Simulation summary

monoclinic Sn5Ge3Si4 (Pm), Bi_Sn defect (site 5 of 5), 1 in 10; DFT-PBEsol; DOS within ~0.4 eV of E_F 0.197 states/eV per atom
monoclinic Ga3AlNAs3 (Pm), neutral Al_Ga defect (site 3 of 3), 32-atom cell, from the pure elements; DFT (LDA) (remark: doubtful: it includes the strain energy of another functional's geometry); defect formation energy -0.69 eV
monoclinic Ta4Ru5Co (C2/m); GAM; calculated band-gap energy 0.00 eV
orthorhombic ordered Ga0.4Al0.6As0.8Sb0.2 (Imm2), neutral Va_Al defect (site 3 of 3), 30-atom cell, from the pure elements; PET-OMat-S+D3(BJ) (machine-learned potential); defect formation energy 3.62 eV
(110)-oriented tetragonal MgLa4Cu surface (P4/mmm), 10.4 Å film; DFT-PBEsol; DOS within ~0.2 eV of E_F 1.402 states/eV per atom
Cu7Sn (Fm-3m), neutral Cu-on-Sn antisite, 32-atom cell, Sn-rich; BLYP (remark: doubtful: it includes the strain energy of another functional's geometry); defect formation energy -1.79 eV
tetragonal Rb3AuI2 (I4/mmm), neutral Va_Rb defect (next to 1 Au and 5 I), 30-atom cell; PBEsol+D3(BJ); net spin magnetic moment per cell 0.997 Bohr magnetons; maximum local spin moment 0.333 Bohr magnetons
monoclinic Mg2Ag2Ga2Se5I (Cm), middle pair; PET-OMat-S (machine-learned potential); E_int of the pair (< 0 for attraction) -0.216 eV
monoclinic Ca2FeN2 (C2/m), S_N defect (next to 2 Fe), 1 in 12; DFT-r2SCAN (remark: not the ground state; doubtful: the cells may be in different spin or electronic states, so their differences needn't come from the stated change); DOS within ~0.4 eV of E_F 0.178 states/eV per atom; spin polarization near E_F -9.13 %; net spin magnetic moment per cell 16.98 Bohr magnetons; maximum local spin moment 2.582 Bohr magnetons
Sn2Ge3 (Cm), Pb substituting for Sn (next to 3 Ge and 1 Sn), 1 in 12; DFT (LDA); DOS within ~0.4 eV of E_F 0.096 states/eV per atom
ZnPb3Se4 (Pm-3m); DFT-PBEsol; mean atomic volume 26.3 Å³/atom
monoclinic LaBi3Fe4O12 (Pm), neutral Va_Bi defect (site 3 of 3), 40-atom cell; PBEsol+DMFT; max. long-lived d moment (PM state) 4.415 Bohr magnetons; maximum equal-time d-shell moment 4.484 Bohr magnetons
rhombohedral TiVO3 (R3c), Mg_V defect, 1 in 8; AM05; net spin magnetic moment per cell 3 Bohr magnetons; maximum local spin moment 1.928 Bohr magnetons
tetragonal ordered ScHf1.5Zr0.5Zn3 (I4mm); PET-MAD-S 1.6 (machine-learned potential); formation energy from the elements -0.31 eV per atom
Y2Co2Zn (P4/mbm), Al substituting for Zn, 1 in 6; DFT-r2SCAN; DOS within ~0.4 eV of E_F 0.818 states/eV per atom; spin polarization near E_F -34.09 %; net spin magnetic moment per cell 12.06 Bohr magnetons; maximum local spin moment 1.509 Bohr magnetons
(001)-oriented tetragonal ScRu4Sn6 surface (I-42m), 9.8 Å film; r²SCAN+D3(BJ); surface energy 1.83 J/m^2
rhombohedral HfSe2 (R-3m), free-standing 2D crystal, 1 layer; HSE12; calculated E_g^dir 2.545 eV [lab value: bulk HfSe2 (1T, P-3m1): smallest direct gap = 2.02 eV (reflectivity)]
monoclinic ordered Ga0.75Al0.25P0.5Sb0.5 (C2), Te_P defect, 1 in 8; DFT-r2SCAN (remark: doubtful); energy of substitution 1.27 eV
cubic K2LiCrF6 (Fm-3m); OFR2; maximum local spin moment 2.791 Bohr magnetons
CaPdAlSi2 (I-4m2), As substituting for Si, 1 in 18; DFT-r2SCAN; cell parameter a 4.096 Å; cell parameter along the c axis 10.52 Å; mean distance between the dopant and its 5 nearest neighbours 2.593 Å; relative variation of the volume per atom 0.547 %
trigonal InGa2PAs2 (P3m1), Se_P defect (site 2 of 2), 1 in 8; MS-B86bl (remark: doubtful: it includes the strain energy of another functional's geometry); energy of substitution 0.14 eV
coesite (SiO2) (C2/c), Zn substituting for Si (site 1 of 2), 1 in 8; mBJ; calculated largest E_g near the Fermi energy 5.086 eV; calculated energy gap between occupied and unoccupied states 0.941 eV [lab value: undoped SiO2 (amorphous, fused silica): band gap = 8.9 eV]
YZnGeN3 (Cc), In substituting for Ge, 1 in 6; DFT-HSE06; calculated largest E_g near the Fermi energy 2.224 eV; calculated energy gap between occupied and unoccupied states 0.930 eV; net spin magnetic moment per cell 1 Bohr magnetons; maximum local spin moment 0.367 Bohr magnetons
tetragonal SrScSb (I4/mmm), Zr_Sc defect, 1 in 10; GAM (remark: doubtful: it includes the strain energy of another functional's geometry); energy of substitution 0.42 eV
(110)-oriented orthorhombic PtAu4Ag surface (Cmc2_1), 8.4 Å film; r²SCAN+SOC; vacuum work function 5.04 eV
TaO2 (P21/c), (010) surface, 4.8 Å film; DFT-HSE06; E_vac − E_CBM 3.95 eV
Ca2NbNi3As4 (P-4m2), neutral Ni vacancy (4-fold site), 30-atom cell, from the pure elements; optPBE-vdW (remark: doubtful: it includes the strain energy of another functional's geometry); defect formation energy 1.06 eV
Sn8Ge3Si5 (Pm), Bi substituting for Sn (site 7 of 8), 1 in 16; DFT-PBEsol; energy of substitution 0.66 eV
orthorhombic RbKAuSb (Ama2), neutral K_Au defect, 32-atom cell; r²SCAN+D3(BJ); calculated largest E_g near the Fermi energy 0.804 eV; calculated energy gap between occupied and unoccupied states 0.804 eV
monoclinic Bi3As5Se12 (Pm); DFT-PBEsol; calculated band-gap energy 0.40 eV
(11-20)-oriented rhombohedral Na4BaAs2 surface (R-3m), 12.5 Å film; HSEsol; calculated E_g^dir 0.894 eV
monoclinic Sr2LaInTe4 (P2/m), neutral Va_Te defect (next to 1 In, 2 La and 3 Sr), 32-atom cell; DFT-PBEsol (remark: doubtful: the moment doesn't fit the electron count, so bands are partly filled on this k-mesh); calculated energy gap between occupied and unoccupied states 0.000 eV